First-principles data

formula	symmetry	system	method	remark	result	measured
Pd5Au7	-	slab model of the (100) surface, about 13 Å thick ({10-12} on the underlying hexagonal axes), with Ni for the outermost Au	HSE06	-	work function φ 4.87 eV	-
ordered Sr1.5Ca0.5Zn	P4/mmm, #123	neutral N interstitial defect, 24-atom cell, from the pure elements	PBEsol	-	formation energy E_f -2.00 eV	-
InBiTe2	R3m, #160	Cd-for-In substitution, 1 in 7	r2SCAN	-	length of lattice vector a 4.442 Å; lattice parameter c 24.35 Å; ⟨d_NN⟩ (dopant site, 6-fold coordination) 3.325 Å; ΔV_atom/V_atom -2.711 %	-
NbMo3S4Se4	Cm, #8	2D form, 2 layers	r2SCAN+D3(BJ)	-	near-Fermi-level density of states (DOS, window half-width ≈ 0.2 eV) 0.304 states/eV per atom	-
ZrRhAu	I4mm, #107	-	PET-OMAD-S (machine-learned potential)	-	bulk modulus B 163 GPa	-
Ta (tantalum)	Im-3m, #229	(0 0 1) slab, 14.8 Å film	WC	doubtful: it includes the strain energy of another functional's geometry	E_surf 2.71 J/m2	Ta (bcc, Im-3m): mean surface energy = 2.8 J/m²
chalcopyrite zinc silicon arsenide	I-42d, #122	-	PBE0	-	computed E_g 2.45 eV	band gap = 1.7 eV
Ba3CaO4	Pm-3m	-	PBEsol	-	Poisson's ratio (Voigt–Reuss–Hill average) 0.282; polycrystalline longitudinal sound velocity 5.007 km s⁻¹; isotropic aggregate V_S 2.757 km s⁻¹; Debye temperature from elastic constants 341.4 K	-
Y2PdCuAl4(0 1 0) surface	Amm2, #38	8.5 Å film	HSE06	-	work function φ 3.95 eV	-
RbKAuSb	P21/m, #11	neutral Rb vacancy defect, 32-atom cell	PBEsol	doubtful: the moment doesn't fit the electron count, so bands are partly filled on this k-mesh	computed largest spacing between adjacent energy levels near the Fermi level 0.880 eV; computed energy gap between occupied and unoccupied states 0.000 eV	-
Ti2Co3Ir	Pmn21, #31	-	MACE-MPA-0 (machine-learned potential)	doubtful: it relaxed to a cell whose proportions differ from the given one's by over 8%	shear modulus (VRH average) 57.75 GPa; Young's modulus (Voigt–Reuss–Hill average) 158.4 GPa; maximum zone-centre vibrational frequency of the computational cell 261.6 cm⁻¹; alloy formation enthalpy from the Pnma parent compounds TiIr2 and TiCo2 -37.53 meV/atom; Poisson's ratio (Voigt–Reuss–Hill average) 0.371; polycrystalline longitudinal sound velocity 5.278 km s⁻¹	-
In2GaPAs2	P1, #1	S-for-P substitution, 1 in 6	r2SCAN	doubtful	substitution energy 0.19 eV	-